Calculated properties

At the PET-OMAD-S (machine-learned potential) level, BaIn4P2 (space group C2/m) shows a V/N of 25.8 Å^3/atom.

According to HISS, Lu2NBi (space group P4/nmm) (under 4 GPa pressure) has a V/N of 21.0 Å^3/atom.

At the MACE-MPA-0 (machine-learned potential) level, NiAs-type AlAs (space group P63/mmc) (uniaxial strain ε = +1% along [0001]) shows a V/N of 18.6 Å^3/atom. Experiment gives unstrained AlAs (F-43m) a volume of 22.67 Å³/atom (diffraction).

At the r2SCAN level, Ag2ZnSiSSe3 (space group Cm) (Cm chemical order, 50% hetero-pairs) shows a V/N of 23.3 Å^3/atom.

According to PBEsol, Cr2B3 (space group Cmcm) has a V/N of 7.6 Å^3/atom. Experimentally, it has a volume of 8.10 Å³/atom (diffraction).

At the r2SCAN level, NbMoC2 (space group P-6m2) shows a V/N of 10.9 Å^3/atom.

At the r2SCAN+SOC level, rhombohedral LaNiO3 (+1.5% equibiaxial strain in (0001)) shows a V/N of 11.3 Å^3/atom. When unstrained LaNiO3 (R-3c) is measured, the volume is 11.25 Å³/atom (diffraction).

At the MACE-MPA-0 (machine-learned potential) level, Zn2Cd2SSe2Te (space group Amm2) shows a V/N of 27.4 Å^3/atom.

According to rev-vdW-DF2, Lu2OIBr (space group C2/m) has a V/N of 25.7 Å^3/atom.

According to r2SCAN+SOC, Ba4Mg3Cu (space group P4/mmm) has a V/N of 38.7 Å^3/atom.

At the HSE06 level, YLu2Sc3Pd6 (space group Immm) (uniaxial strain ε = +1% along [001]) shows a V/N of 19.5 Å^3/atom.

At the PBEsol level, Nb3VAu2 (space group P1) shows a V/N of 16.5 Å^3/atom.